Simulation summary

ilmenite-type calcium tin oxide was studied in r²SCAN+U, where its volume per atom equals 13.4 Å³/atom. Experimentally, it has a volume of 13.29 Å³/atom (diffraction).
Within PBEsol, OsIrO4 in Pmmm is found to have a volume per atom of 10.5 Å³/atom.
AlLi6P3 in Cm was studied in LAK, where its volume per atom equals 15.0 Å³/atom.
Lu4B2O9 in P2_1/c was studied in PBE0, where its volume per atom equals 11.3 Å³/atom.
ordered W0.5Mo0.5F3 in P2/c was studied in r²SCAN+U, where its volume per atom equals 14.2 Å³/atom.
ordered Ac2Te2.5S0.5 in P2_1/m was studied in r²SCAN+rVV10, where its volume per atom equals 36.2 Å³/atom.
LiFeAsO4 in Imma was studied in r²SCAN+U, where its volume per atom equals 10.2 Å³/atom.
WTiTl2O6 in R3m was studied in HSE06, where its volume per atom equals 13.6 Å³/atom.
Ti5VGa2 in Fmmm was studied in PBEsol, where its volume per atom equals 15.2 Å³/atom.
Within PBE, holmium oxybromide in P4/nmm is found to have a volume per atom of 23.1 Å³/atom.
Within r2SCAN, FeNiP2 in Pmc21 is found to have a volume per atom of 11.5 Å³/atom.
Within PBE, hafnium nitride bromide in Pmmn is found to have a volume per atom of 24.3 Å³/atom. In experiments on HfNBr (Pmmn), the volume is 21.12 Å³/atom (diffraction).